Computed values

We ran DFT-r2SCAN on a (10-11)-oriented surface of MoBe<sub>3</sub> (space group R-3m) and found that its surface energy γ is 3.1 J m-2. We ran HSE06+D3 on ZnBe2Te3 (space group Imm2) and found that its total magnetic moment per atom is 0.0 μB/atom. When a (100)-oriented surface of Ba(ClO<sub>3</sub>)<sub>2</sub> (space group Fdd2) is calculated with DFT-r2SCAN, the surface energy γ is 0.3 J m-2. When Nb<sub>2</sub>TcOs (space group Fm-3m) is calculated with revTPSS, the formation energy is -0.3 eV/atom. When Mn<sub>2</sub>GaC MAX phase (space group P6<sub>3</sub>/mmc) is calculated with r2SCAN+DMFT at 600 K with a fixed double counting, paramagnetic, the paramagnetic DMFT band gap is 0.0 eV and the largest instantaneous local magnetic moment along one axis from DMFT is 2.38 μ_B. We ran AFQMC on cohesion (with the RPA's size correction) on orthorhombic LiMgN and found that its auxiliary-field QMC cohesive energy E<sub>coh</sub> is 3.48 eV/atom and its fraction of the cohesive energy due to electron correlation is 44.7 %. When MgVO<sub>2</sub> (space group R-3m) is calculated with r2SCAN+U, the formation energy is -2.6 eV/atom. When VMo<sub>2</sub>O<sub>6</sub> (space group P4<sub>2</sub>/mnm) is calculated with r2SCANh, the crystallographic density D<sub>x</sub> is 5.89 g/cm^3 and the E<sub>hull</sub> (compound itself excluded from the hull) is 31 meV per atom. We ran DFT-r2SCAN on FeRh<sub>6</sub>B<sub>3</sub> (space group Cmc2<sub>1</sub>) and found that its total magnetic moment per atom is 0.5 μB/atom. When FeRh6B3 (alloy, P63mc) is measured, the saturation moment per atom is 0.36 μB (magnetisation measurement). When V<sub>5</sub>Si<sub>3</sub>B (space group P6<sub>3</sub>/mcm) is calculated with DFT-r2SCAN, the total magnetic moment per atom is 0.0 μB/atom. When AgMg<sub>2</sub>AlSe<sub>4</sub> (space group I-42m) is calculated with DFT-HSE06, the theoretical lowest direct bandgap is 2.95 eV. We ran DFT-r2SCAN on Ni<sub>10</sub>ZnP<sub>3</sub> (space group P-3m1) and found that its shear modulus is 66 GPa and its Young's modulus (Y) is 179 GPa. When LiSrP (space group P6<sub>3</sub>/mmc) is calculated with DFT-HSE06, the theoretical band gap is 2.1 eV. When L21 Co<sub>2</sub>MnGa is calculated with r2SCAN+DMFT at 600 K with a fixed double counting, the percentage of magnetic-ion-derived states at the poorer edge of the DMFT gap E<sub>g</sub>, reported as 0 if E<sub>g</sub> is zero or set by a wide band is 0.00 % and the DMFT average long-lived local moment per Mn atom is 3.26 μ_B. We ran r2SCAN+rVV10 on a (01-2)-oriented surface of Na<sub>6</sub>Zn(SO<sub>4</sub>)<sub>4</sub>·2H<sub>2</sub>O (space group P-1) and found that its surface energy γ is 0.4 J m-2. When B1 ScSe is calculated with r2SCAN+rVV10, the crystallographic density D<sub>x</sub> is 5.11 g/cm^3, the cohesive energy is 5.29 eV/atom and the N(E<sub>F</sub>) is 0.585 per eV per atom. When Cs<sub>2</sub>Te<sub>2</sub> (space group Pbam) is calculated with DFT-r2SCAN, the formation energy is -1.1 eV/atom. We ran DFT-r2SCAN on Na<sub>4</sub>SnS<sub>4</sub> (space group P-42<sub>1</sub>c) and found that its formation energy is -1.1 eV/atom. We ran DFT-HSE06 on Sr<sub>4</sub>V<sub>4</sub>O<sub>11</sub> (space group C2/c) and found that its cell volume per atom is 12 Å^3/atom. When CaMnGe (space group P4/nmm) is calculated with DFT-r2SCAN, the theoretical lowest direct bandgap is 0.28 eV and the theoretical band-gap energy (incl. SOC) is 0.25 eV. When Dy4MgCo (space group F-43m) is calculated with DFT-r2SCAN, the crystallographic density D<sub>x</sub> is 7.96 g/cm^3 and the N(E<sub>F</sub>) is 0.83 per eV per atom. When Au<sub>2</sub>Bi (space group Fd-3m) is calculated with DFT-r2SCAN, the crystallographic density D<sub>x</sub> is 15.49 g/cm^3, the E<sub>hull</sub> (compound itself excluded from the hull) is 27 meV per atom, the cohesive energy is 3.02 eV/atom and the N(E<sub>F</sub>) is 0.21 per eV per atom. Experiment gives Au2Bi (Fd-3m) a density of 15.46 g/cm³ (maldonite, directly measured). We ran r2SCAN+U on PbCrO(BO3) (space group Pnma) and found that its crystallographic density D<sub>x</sub> is 6.49 g/cm^3 and its E<sub>hull</sub> (compound itself excluded from the hull) is -28 meV per atom. When a (21-31)-oriented surface of Sc<sub>3</sub>GaO<sub>6</sub> (space group R-3) is calculated with DFT-r2SCAN, the surface energy γ is 1.4 J m-2.